rubidium potassium manganese fluoride RbK2Mn2F7 in I4/mmm, tetragonal; PBE0 (remark: not the ground state); computed band gap 4.85 eV
HfNiPb in F-43m; DFT-PBE; computed band gap 0.24 eV
monoclinic S1 Se4 Sn3 Te1 in No. 8, in the unit cell of Pt3TeSSe4; DFT-r2SCAN; computed band gap 0.00 eV
SnSSe, 2D slab; HSEsol; computed band gap 0.75 eV
magnesium zinc oxide MgZn$_{2}$O$_{3}$ in No. 156, [1-100] axis strained uniaxially by -2%; HSE06@PBE; computed band gap 3.05 eV [lab value: MgZn2O3 (alloy, P63mc): band gap 3.99 eV (film, optical transmission)]
SnZnSeTe in No. 160; HSE06@PBE; computed band gap 0.69 eV
ordered W$_{0.5}$Mo$_{0.5}$N in No. 9, -2% (001) biaxial strain; DFT-PBEsol; computed band gap 0.00 eV
InGaPAs in No. 160; DFT-PBEsol; computed band gap 0.31 eV